compound	symmetry	system	experimental value	functional	compression modulus [GPa]
BaMgSbF	P4/nmm	-	-	r2SCAN meta-GGA	42
AuIn2Bi	P-3m1	-	-	r²SCAN+rVV10	63
Li2CuVO4	Pc	-	-	r²SCAN+U	83
ScVGe	P-62m	-	-	DFT (PBEsol)	117
K2GeSiB6	R3m	-	-	r2SCAN meta-GGA	96
Ba9B60O20	P21	-	-	r2SCAN meta-GGA	151
TlPb2SbO4	Pmn21	-	-	r²SCAN+rVV10	27
BaFeGaO4	Cmc21	-	-	r2SCAN meta-GGA	76
B34O9S28	P3	-	-	r²SCAN+rVV10	56
ZrW2B4	Immm	-	-	r2SCAN meta-GGA	309
TiFeAl	Cmcm	-	-	DFT (PBEsol)	151
Ruddlesden-Popper Sr2ZrO4	-	-	-	r2SCAN meta-GGA	129
Cu2V2O7	P-1	-	bulk modulus = 67 GPa (give or take 8, at room temperature, by x-ray diffraction under pressure, on a single crystal)	r²SCAN+U	82
CuNbO3	R3c	-	-	r²SCAN+U+rVV10	183
BeMnO2	Pca21	-	-	r²SCAN+U	163
YB3C3	Pm-3n	-	-	r2SCAN meta-GGA	263
LiCuMgCrO4	P2/m	-	-	r²SCAN+U	150
Hg4Se3IF	P-43m	-	-	r²SCAN+rVV10	44
AgCdGaTe3	Cm	-	-	r²SCAN+rVV10	46
MoFe3Al6Si2	C222	spin polarization neglected	-	r2SCAN meta-GGA	174
Sc3Ge	P63/mmc	-	-	r2SCAN meta-GGA	76
chalcopyrite-type LiPN2	-	-	-	r²SCAN+rVV10	148
TiAl3-type Pd3Tl	-	-	-	r2SCAN meta-GGA	150
La16Ti11ReO48	R-3	-	-	r²SCAN+U	165